wurtzite boron monophosphide / HSE06@PBE / computed band gap Eg 1.80 eV; vs measured: BP (phase not stated): band gap = 2.1 eV (approximate value)
Ru2Cl5Br (Amm2) / PBE+D3(BJ) / formation energy -0.62 eV per atom
Li3N (P6/mmm), -0.5% biaxial strain in the (0001) plane / GGA-PBEsol (remark: doubtful) / ε(0) 10.8; vs measured: unstrained Li3N (P6/mmm): static permittivity = 10.5 (in the basal plane, infrared reflectivity)
Cu-Sn compound Cu3Sn (Fm-3m, No. 225), on the lattice of Ni3Sn / GGA-PBEsol / mean nearest-neighbor separation 2.531 Å / average nearest-neighbor distance at the 8-coordinate Cu site 2.531 Å
BiScSe2Te (R3m, No. 160) / GGA-PBE / effective mass of electrons 1.07 mₑ
RuCS (Pmn21, No. 31), -1.2% biaxial strain in the (100) plane / PET-MAD-S 1.6 (machine-learned potential) / atomic volume 11.6 Å3/atom
K3Ag3Bi2 (P-6m2) / r²SCAN+D3(BJ) / atomic volume 30.4 Å3/atom
titanium chromium carbide (TiCrC2) (P4/mmm, No. 123) / GGA-PBEsol (remark: doubtful) / atomic volume 9.0 Å3/atom
Ba2Sn2O5Te (I422), at 2 GPa / GGA-PBEsol / near-Fermi-level density of states (DOS, window half-width ≈ 0.2 eV) 0.173 states/eV per atom
AlNi (R-3m), +3% biaxial strain in the (0001) plane / EAM (force field) / atomic volume 12.7 Å3/atom; vs measured: unstrained AlNi (Pm-3m): volume = 11.96 Å³/atom (diffraction)
monoclinic aluminum orthoniobate, +1.8% shear strain between [001] and [010] / HSE06@PBE / computed band gap Eg 5.68 eV
ordered Sc0.25Al0.75N (P-43m, No. 215), on the lattice of GaAl3N4 / rVV10 / effective mass of electrons 0.71 mₑ
mercury lead sulfide (HgPbS2) (P-6m2, No. 187) / HSE / computed band gap Eg 0.00 eV
TiSiC2 (R3m, No. 160), -1% biaxial strain in the (0001) plane / GGA-PBEsol / harmonic average of the effective mass of holes over crystal directions 1.377 mₑ / elastic strain energy 3.064 meV per atom / mean biaxial stress (tension positive) -4.225 GPa
Ta-Ru compound TaRu3 (Pm-3m, No. 221), +1.5% uniaxial strain along [110], other dimensions held / GGA-PBEsol / near-Fermi-level density of states (DOS, window half-width ≈ 0.2 eV) 1.123 states/eV per atom / ⟨vF⟩ 4.774 10⁵ m/s / elastic strain energy 4.948 meV per atom / longitudinal stress in uniaxial tension (+) or compression (−) 7.449 GPa
ordered Hf0.5Ti0.5O2 (I41/amd, No. 141) / PBE0 / computed lowest direct bandgap 5.978 eV